DFT results

| crystal | symmetry | case | theory | remark | bulk modulus B_0 [GPa] | experimental value |
|---|---|---|---|---|---|---|
| MgGeN2 | R3m | - | PBEsol | - | 139 | - |
| bcc niobium | - | - | r2SCAN | - | 178 | bulk modulus = 163.78 GPa (298 K) |
| Ag2SiF6 | Fm-3m | - | PBEsol+D3 | - | 57 | - |
| Zr2S3Se | P3m1, no. 156 | - | LDA | - | 45 | - |
| Lu2Mn2O7 | Fd-3m | - | SevenNet-l3i5 (machine-learned potential) | - | 188 | - |
| CsKMgSe2 | P-4m2 | - | r2SCAN | - | 26 | - |
| HgZnSSe | R3m, no. 160 | - | PET-MAD-S 1.6 (machine-learned potential) | - | 57 | - |
| Sn3Si2 | Cm, no. 8 | - | SevenNet-0 (machine-learned potential) | - | 51 | - |
| PdCoPt3Ni3 | Pmm2 | - | PET-OMat-S (machine-learned potential) | - | 199 | - |
| Zn2HgS2Se | Cm | - | LDA | - | 75 | - |
| CaYb | Pmmn | - | PET-OMat-S (machine-learned potential) | doubtful: it relaxed to a cell whose proportions differ from the given one's by over 8% | 26 | - |
| calcium metaniobate | Fm-3m, no. 225 | - | SevenNet-0 (machine-learned potential) | - | 187 | - |
| In4PAs3 | I-42m | - | GFN1-xTB (tight binding) | - | 56 | - |
| Ni2SSe | P4mm, no. 99 | - | LDA | doubtful: it relaxed to a cell whose proportions differ from the given one's by over 8% | 72 | - |
| Al3P2As | P3m1 | - | PBEsol | - | 82 | - |
| Co | Fm-3m | - | PBE | - | 211 | bulk modulus = 182 GPa (300 K) |
| rock-salt ScN | Fm-3m | on the lattice of HfN | PET-OMat-S (machine-learned potential) | - | 188 | ScN (Fm-3m): bulk modulus = 221 GPa (powder, synchrotron XRD in a diamond anvil cell to 53.9 GPa) |
| Ga4B3P7 | Cm, no. 8 | - | PET-OMAD-S (machine-learned potential) | - | 106 | - |
| Mg3Hg | Pm-3m, no. 221 | - | PBEsol | - | 47 | - |
| Mn2GaAlSn2 | P4mm | - | MACE-MPA-0 (machine-learned potential) | - | 66 | - |
| rock-salt indium phosphide | - | - | LDA | - | 89 | bulk modulus = 130 GPa (6-coordinate, high-pressure phase) |
| TaSiC2 | P63mc, no. 186 | - | PET-OMat-S (machine-learned potential) | - | 192 | - |
| chalcopyrite zinc silicon arsenide | - | - | WC | - | 83 | - |
| Sc2V | P-6m2, no. 187 | - | SevenNet-0 (machine-learned potential) | - | 58 | - |